DFT results

hybrid DFT (HSE06) predicts that rubidium uranate (Cmmm, No. 65) has a calculated smallest direct gap of 4.024 eV.

DFT-PBEsol gives Co5PdNi2 (R3m, No. 160) (at p = 15 GPa) a magnetic moment of 1.20 μ_B/atom.

DFT (LDA) gives SnSi4C (P3m1) a formation energy per atom of 0.29 eV atom⁻¹.

hybrid DFT (HSE06) predicts that TaV2C2 (Immm, No. 71) (remark: without LO-TO splitting) has a highest optical phonon frequency at Γ of 743 cm^-1.

MACE-MPA-0 (machine-learned potential) predicts that CoPt2Ge4 (C2/m) has a bulk elastic modulus of 125 GPa.

HSEsol gives ordered Mn8Si0.5Ge0.5 (C2/m, No. 12) a D(E) averaged from about 0.4 eV below to about 0.4 eV above E_F of 0.581 states/eV per atom.

In experiments on unstrained CuGaS2 (I-42d), the band gap is 2.33 eV. GW (G₀W₀@r²SCAN) gives chalcopyrite copper gallium sulfide (I-42d, No. 122) (+0.75% [100] uniaxial strain) a calculated smallest direct gap of 1.664 eV.

r²SCAN+rVV10 gives LaFe2CoC (P4/mmm, No. 123) a volume per atom of 13.8 A^3/atom.

DFT (r2SCAN) predicts that Ti2BAs (Cmcm, No. 63) has a density of 5.259 g/cm^3, a mean NN distance of 2.321 angstrom, an a-axis lattice constant of 3.434 angstrom, a unit cell dimension b of 20.75 angstrom, a cell parameter along the c axis of 3.217 angstrom and an average distance from the Ti site to its first coordination shell of 2.513 angstrom.

optPBE-vdW predicts that BaCaMnCoO5 (I4/mmm, No. 139) (-1% [001] uniaxial strain) has a magnetic moment of 0.57 μ_B/atom.

DFT (r2SCAN) predicts that AgCuSn (I4/mmm) has a formation energy per atom of 0.09 eV atom⁻¹.

MS1 gives CrCo6Sn (P4/mmm, No. 123) a magnetic moment of 1.57 μ_B/atom.

DD-RSH-CAM predicts that uranyl chloride (R-3m, No. 166) has a calculated smallest direct gap of 5.835 eV.

PET-OMat-S (machine-learned potential) predicts that hcp palladium (P63/mmc, No. 194) has an E − E_bcc of -11.77 meV/atom.

vdW-DF-C09 gives HgFeC4N4S4 (I-4, No. 82) (remark: doubtful: it includes the strain energy of another functional's geometry) a formation energy per atom of 0.19 eV atom⁻¹.

GW (G₀W₀@HSE06) predicts that LiIn3Sb2Te2 (P-4m2, No. 115) has a calculated band gap E_g of 1.15 eV.

revTPSS predicts that TiCo2CuAlGa (Amm2, No. 38) has a D(E) averaged from about 0.4 eV below to about 0.4 eV above E_F of 0.594 states/eV per atom.

hybrid DFT (HSE06) predicts that Cu2CdGeSe2Te2 (C2, No. 5) has a distance from selenium to the closest atom in its first coordination shell of 2.406 angstrom and a d_max from Se to its first coordination shell of 2.683 angstrom.

hybrid DFT (HSE06) gives Cu3NiTe4 (P-43m) a calculated band gap E_g of 0.00 eV.

optB88-vdW predicts that Cu2NiMoO6 (R3) has a D(E) averaged from about 0.2 eV below to about 0.2 eV above E_F of 0.848 states/eV per atom, a spin polarization around the Fermi energy of 12.34 % and a maximum local spin moment of 1.298 μB.

HSE06+D3(BJ) predicts that C6H4Br2O2Se (Pc, No. 7) (at p = 2 GPa) has a calculated band gap E_g of 3.90 eV.

DFT (r2SCAN) gives Sn2Ge11Si (R3m, No. 160) a volume per atom of 24.3 A^3/atom.

DFT-PBEsol predicts that CaLiP (P63/mmc, No. 194) has a lowest zone-center optical phonon frequency (negative if imaginary) of 91.04 cm^-1.

hybrid DFT (HSE06) gives Y3Ga2Al2N7 (R3m, No. 160) an effective mass of electrons of 0.37 m₀.

DFT-PBEsol gives TaNb2Cr2N5 (Imm2, No. 44) (at p = 10 GPa) a D(E) averaged from about 0.2 eV below to about 0.2 eV above E_F of 0.485 states/eV per atom, a spin polarization around the Fermi energy of 14.66 % and a maximum local spin moment of 2.089 μB.

r²SCAN+SOC predicts that VNiAs (Pnma, No. 62) (+2% [100] uniaxial strain) has a D(E) averaged from about 0.4 eV below to about 0.4 eV above E_F of 0.613 states/eV per atom.

Experimentally, UAu2 (P6/mmm) has an ordered moment of 1 μB (for U, 2 K, magnetometry and neutron diffraction). hybrid DFT (HSE06) gives UAu2 (P6/mmm, No. 191) (remark: not the ground state; doubtful: it relaxed to a cell whose proportions differ from the given one's by over 8%) a D(E) averaged from about 0.2 eV below to about 0.2 eV above E_F of 0.444 states/eV per atom, a spin polarization around the Fermi energy of -6.03 % and a maximum local spin moment of 2.208 μB.

rev-vdW-DF2 predicts that Nb4VB6 (Cmmm, No. 65) has a D(E) averaged from about 0.4 eV below to about 0.4 eV above E_F of 0.344 states/eV per atom.

DFT-PBEsol gives LaPdCuZn (R3m, No. 160) (ε_biax = -0.5% in the (0001) plane) a D(E) averaged from about 0.2 eV below to about 0.2 eV above E_F of 0.605 states/eV per atom, an average v_F of 4.892 10⁵ m/s, an energy relative to the unstrained structure of 0.503 meV/atom and a mean biaxial stress (tension positive) of -0.740 GPa.

DFT-PBEsol predicts that Mo3Si4C7 (R3m, No. 160) (at p = 7.5 GPa) has a volume per atom of 10.9 A^3/atom.

DFT-PBEsol predicts that Rb3ErV2O8 (P-3m1, No. 164) (remark: not the ground state) has a volume per atom of 17.1 A^3/atom.

vdW-DF3-opt2 gives GeSi4C2 (R3m, No. 160) (ε_biax = +1.5% in the (0001) plane) a D(E) averaged from about 0.4 eV below to about 0.4 eV above E_F of 0.164 states/eV per atom.